| compound | space group | case | theory | volume [Å³/atom] | measured |
|---|---|---|---|---|---|
| MgGeO3 | R32 | (11-20) plane strained biaxially by +0.8% | MACE-MPA-0 (machine-learned potential) | 10.1 | unstrained MgGeO3 (C2/c): volume 10.88 Å³/atom (293 K, diffraction) |
| IrPtO4 | Pmmm | -1.5% biaxial strain in the (001) plane | PBE | 10.9 | - |